First-principles data

With r2SCAN meta-GGA, we obtain for Li$_{4}$Mn$_{5}$Sn$_{3}$O$_{16}$ (Cm, #8) a largest single-site spin moment (m$_{max}$) of 4.430 Bohr magnetons. Calculations on BaCO3 (C2/m) with MACE-MPA-0 (machine-learned potential) yield a relative energy E$_{rel}$ (reference: P63/mmc structure) of -78.12 meV atom⁻¹. With GFN1-xTB (tight binding), we obtain for InP (indium monophosphide) ([001] axis strained uniaxially by +1.6%) a frequency of the lowest Γ-point optical mode (negative values denote imaginary frequencies) of 330.1 cm⁻¹. Calculations on TlGa$_{3}$AlN$_{5}$ (R3m, #160) with r2SCAN meta-GGA yield a formation enthalpy of -0.47 eV per atom. Calculations on Ga3AlN3As (P3m1) with DFT (PBEsol) yield a volume of 13.4 Å3/atom. With DFT (PBEsol), we obtain for In$_{3}$GaP$_{2}$As$_{2}$ (Amm2, #38) (at 2 GPa) a longest P–X distance (X = first-shell neighbor) of 2.529 Å and a volumetric change of -2.875 %. With DFT (PBE), we obtain for TiNi$_{3}$Si$_{3}$Ge (Pm, #6) a volume of 13.5 Å3/atom. Calculations on Na3V6N11 (P4bm) (+1.2% biaxial strain in the (100) plane) with DFT (PBEsol) yield a directional harmonic mean hole mass ⟨1/m$_{h}$*⟩⁻¹ of 1.717 mₑ, a total energy per atom referenced to zero strain of 1.077 meV atom⁻¹ and a mean in-plane stress σ$_{∥}$ (positive = tensile) of 1.103 GPa. With DFT-LDA, we obtain for a sheet of SnS2 (+0.75% biaxial strain in its plane) (remark: without LO-TO splitting) a maximum zone-center phonon frequency (no LO-TO splitting) of 355 cm⁻¹. Calculations on GdRh$_{3}$B (Pm$\bar{3}$m, #221) ([001] axis strained uniaxially by -3.6%) with DFT (PBEsol) yield a volume of 14.2 Å3/atom. Experimentally, unstrained GdRh3B (Pm-3m) has a volume of 14.64 Å³/atom (diffraction). With DFT (PBEsol), we obtain for Sr$_{2}$TiFeO$_{6}$ (P4/mmm, #123) (remark: without LO-TO splitting) a maximum zone-center phonon frequency (no LO-TO splitting) of 709 cm⁻¹. Calculations on Pd3Ag (Cmmm) with DFT (PBEsol) yield a crystal density of 11.83 g/cm³, a mean NN distance of 2.745 Å, a unit-cell parameter a of 5.497 Å, a b lattice parameter of 7.946 Å, a lattice parameter c of 2.745 Å and a mean Pd-site bond distance (CN = 12) of 2.768 Å. Calculations on ordered GaTe$_{0.5}$Se$_{0.5}$ (R3m, #160) with PBE+D3(BJ) yield a formation enthalpy of -0.42 eV per atom. Calculations on antiperovskite Sc$_{3}$TlC with DFT (PBEsol) yield a formation enthalpy of -0.69 eV per atom. With GFN1-xTB (tight binding), we obtain for Ge$_{3}$Si$_{2}$C$_{7}$ (Cm, #8) (+1.2% equibiaxial strain in (100)) a N(E) within ~0.4 eV of E$_{F}$ of 0.197 states/eV per atom. With DFT (PBEsol), we obtain for Cu2FeSnS4 (Fmm2) (+2.25% shear strain between [010] and [100]) a net spin moment of 0.00 μB per atom. Calculations on KCrSe2 (R3m) with PET-OMat-S (machine-learned potential) yield a volume of 24.0 Å3/atom. Calculations on cubic CsPbF3 (Pm-3m) with DFT (PBEsol) yield a crystal density of 5.928 g/cm³, a mean NN distance of 2.604 Å, a unit-cell parameter a of 4.809 Å and a mean F-site bond distance (CN = 2) of 2.405 Å. As measured, it has a density of 6 g/cm³ and a = 4.81 Å (perovskite, high-temperature form). Calculations on PtCrO$_{2}$ (C2/m, #12) with DFT (PBE) yield a volume of 11.3 Å3/atom. Calculations on BVO$_{4}$ (I$\bar{4}$, #82) (at 6 GPa) with r2SCAN meta-GGA yield a volumetric change of -21.09 %. Calculations on VMoS$_{3}$Se (P3m1, #156) with r2SCAN+rVV10 yield a net spin moment of 0.16 μB per atom. With rigid-ion Morse (force field), we obtain for Ba$_{3}$ZrTi$_{2}$O$_{9}$ (Cmmm, #65) ([100] axis strained uniaxially by -0.8%) a total energy per atom referenced to zero strain of 0.708 meV atom⁻¹ and a uniaxial stress (+ tensile, − compressive) of -2.113 GPa. With DFT (PBE), we obtain for GaInAsSb (C2/m, #12) (at 2 GPa) a volume of 23.4 Å3/atom. With DFT (PBEsol), we obtain for GaAl2BN4 (P3m1) a unit-cell parameter a of 3.014 Å, a lattice parameter c of 9.763 Å, a crystal density of 4.119 g/cm³, a mean NN distance of 1.772 Å, a shortest Ga–neighbor distance in the first coordination shell of 1.893 Å and a longest Ga–X distance (X = first-shell neighbor) of 1.934 Å.